{"compound": "trigonal ScCoZn", "space_group": "P31m, no. 157", "system": "Pt_Co defect (next to 6 Sc and 3 Zn), 1 out of 9", "method": "DFT (LDA)", "remark": "doubtful: it includes the strain energy of another functional's geometry", "energy of substitution [eV]": -1.66}
{"compound": "Ti2Co", "space_group": "I4/mcm", "system": "neutral Ti-on-Co antisite, 24-atom cell", "method": "hybrid DFT (HSE06)", "DOS near EF (about ±0.4 eV) [states/eV per atom]": 0.808}
{"compound": "IrIn₂", "system": "(110) film, roughly 9 Å in thickness, outermost In sites occupied by Sn", "method": "hybrid DFT (HSE06)", "computed energy gap [eV]": 0.00}
{"compound": "Pb6SnS7", "space_group": "R-3", "system": "Cl substituting for S (next to 6 Pb), 1 in 28", "method": "SG4", "computed energy gap between occupied and unoccupied states [eV]": 0.000}
{"compound": "orthorhombic Y₂GeSb", "space_group": "Cmcm, no. 63", "method": "DFT (LDA)", "remark": "doubtful: it includes the strain energy of another functional's geometry", "formation enthalpy [eV atom⁻¹]": -1.03}
{"compound": "M-YTaO4", "space_group": "C2/c", "system": "Nb substituting for Y, 1 in 4", "method": "mBJ", "computed maximum gap around the Fermi energy [eV]": 2.762, "computed energy gap between occupied and unoccupied states [eV]": 1.796, "experiment": "undoped YTaO4 (C2/c): band gap = 5.0 eV (transmittance)"}
{"compound": "(010) monoclinic InGa₂As₂Sb surface", "space_group": "Cm, no. 8", "system": "10.5 Å thick film", "method": "WC", "remark": "doubtful: it includes the strain energy of another functional's geometry", "surface energy [J/m2]": 0.60}
{"compound": "(010) triclinic CsGaCl₃ surface", "space_group": "P-1, no. 2", "system": "19.9 Å thick film", "method": "hybrid DFT (HSE06)", "E_vac − E_VBM [eV]": 6.56}
{"compound": "Mn3Co5Ni2", "space_group": "P4/mmm", "method": "DFT (r2SCAN)", "remark": "not the ground state", "magnetization M [μB per atom]": 1.99}
{"compound": "zinc-blende BePo", "space_group": "F-43m", "system": "(110) surface, 10.3 Å film", "method": "DFT-PBEsol", "computed direct band gap [eV]": 1.796}
{"compound": "rhombohedral Pb₄SnSe₅", "space_group": "R-3m, no. 166", "system": "Al_Sn defect, 1 out of 4", "method": "hybrid DFT (HSE06)", "computed maximum gap around the Fermi energy [eV]": 0.605, "computed energy gap between occupied and unoccupied states [eV]": 0.000}
{"compound": "rhombohedral CoCu₅Sn₆", "space_group": "R-3, no. 148", "system": "Mn_Cu defect (site 1 of 3), 1 out of 20", "method": "r2SCAN+rVV10", "remark": "doubtful", "spin polarization near the Fermi level [%]": -3.16, "net spin magnetic moment per cell [Bohr magnetons]": 4.13}
{"compound": "(110) tetragonal CoPtCuAl₅ surface", "space_group": "P4mm, no. 99", "system": "6.0 Å thick film", "method": "HSE12s", "computed energy gap [eV]": 0.00}
{"compound": "monoclinic WAlO₄", "space_group": "C2/m, no. 12", "system": "Ge_Al defect, 1 out of 6", "method": "DFT (r2SCAN)", "max. atomic spin moment ms [Bohr magnetons]": 0.211}
{"compound": "monoclinic GdScO₃ (gadolinium scandium oxide)", "space_group": "P2₁/m, no. 11", "method": "MACE-MPA-0 (machine-learned potential)", "atomic volume [Å³ per atom]": 14.7, "experiment": "GdScO3 (Pnma): volume = 12.47 Å³/atom (diffraction)"}
{"compound": "cubic Y₄N₃", "space_group": "Pm-3m, no. 221", "system": "O_N defect, 1 out of 24", "method": "hybrid DFT (HSE06)", "remark": "doubtful", "energy of substitution [eV]": -2.55}
{"compound": "GeSb2Se2Te2", "space_group": "R-3m", "method": "MACE-MPA-0 (machine-learned potential)", "elastic stiffness constant C44 [GPa]": 10.37, "ν (Hill average)": 0.382, "longitudinal wave velocity of the polycrystalline aggregate [km/s]": 3.083, "aggregate shear-wave velocity VS [km/s]": 1.349, "θD from elastic constants [K]": 149.8}
{"compound": "tetragonal LaCu₂Sb₂S₂O₄", "space_group": "I4/mmm, no. 139", "system": "Va_Sb× defect, 44-atom cell, chemical potentials of the pure elements", "method": "r2SCAN+D3(BJ)", "ΔEf [eV]": 2.49}
{"compound": "monoclinic ordered In₁.₅Ga₀.₅S₂Te", "space_group": "Cm, no. 8", "system": "Sᵢ× defect, calculated in a cell of 30 atoms", "method": "AM05", "DOS near EF (about ±0.4 eV) [states/eV per atom]": 0.033}
{"compound": "rhombohedral Ba₂MgB₂O₆", "space_group": "R-3m, no. 166", "system": "Si_B defect, Si doping level: 25%", "method": "DFT (r2SCAN)", "net spin magnetic moment per cell [Bohr magnetons]": 1, "max. atomic spin moment ms [Bohr magnetons]": 0.179}
{"compound": "triclinic Zn₄In₄Ga₃Ge", "space_group": "P1, no. 1", "method": "hybrid DFT (HSE06)", "formation enthalpy [eV atom⁻¹]": 0.07}
{"compound": "geikielite (MgTiO3)", "space_group": "R-3", "method": "RPA@r2SCAN", "remark": "doubtful: it includes the strain energy of another functional's geometry", "formation enthalpy [eV atom⁻¹]": -3.19, "experiment": "formation enthalpy = -1570 kJ/mol (298 K, Kubaschewski's thermochemical tables)"}
{"compound": "(100) tetragonal ordered InAs₀.₂Sb₀.₈ surface", "space_group": "I-4, no. 82", "system": "20.3 Å thick film", "method": "DFT (r2SCAN)", "surface energy [J/m2]": 0.64}
{"compound": "BaMgPt2Al", "space_group": "I-4m2", "system": "(100) surface, 6.4 Å film", "method": "rVV10", "remark": "doubtful: it includes the strain energy of another functional's geometry", "surface energy [J/m2]": 1.06}
{"compound": "tetragonal Ba₂Ag₂ZnO₂Se₂", "space_group": "I4/mmm, no. 139", "method": "hybrid DFT (HSE06)", "computed energy gap [eV]": 1.43}
{"compound": "(010) orthorhombic Lu₂Pt surface", "space_group": "Pnma, no. 62", "system": "9.2 Å thick film", "method": "DFT (r2SCAN)", "surface energy [J/m2]": 1.26}
{"compound": "Ti3Rh2NiGaAl2", "space_group": "Amm2", "system": "neutral Ti vacancy (site 2 of 2), 27-atom cell", "method": "hybrid DFT (HSE06)", "DOS near EF (about ±0.4 eV) [states/eV per atom]": 0.458}
{"compound": "monoclinic TaW₃S₇Se", "space_group": "Pm, no. 6", "system": "Se_W× defect (next to 5 S and 1 Se), calculated in a cell of 24 atoms", "method": "r2SCAN+SOC", "DOS near EF (about ±0.4 eV) [states/eV per atom]": 0.339}
{"compound": "rhombohedral BiFeO₃ (BFO)", "space_group": "R-3, no. 148", "system": "Sb_Bi defect, 1 out of 8", "method": "vdW-DF-cx", "remark": "doubtful: it includes the strain energy of another functional's geometry", "energy of substitution [eV]": -0.16}
{"compound": "tetragonal Sc₂PdAu", "space_group": "P4/mmm, no. 123", "system": "Sc_Au× defect, 32-atom cell, chemical potentials of the pure elements", "method": "DFT (r2SCAN)", "ΔEf [eV]": 2.02}
{"compound": "C49 titanium disilicide", "method": "DFT (LDA)", "DOS near EF (about ±0.4 eV) [states/eV per atom]": 0.291}
{"compound": "Zr2PdAu3", "space_group": "P4mm", "system": "Ni substituting for Pd, 1 in 4", "method": "hybrid DFT (HSE06)", "energy of substitution [eV]": 1.05}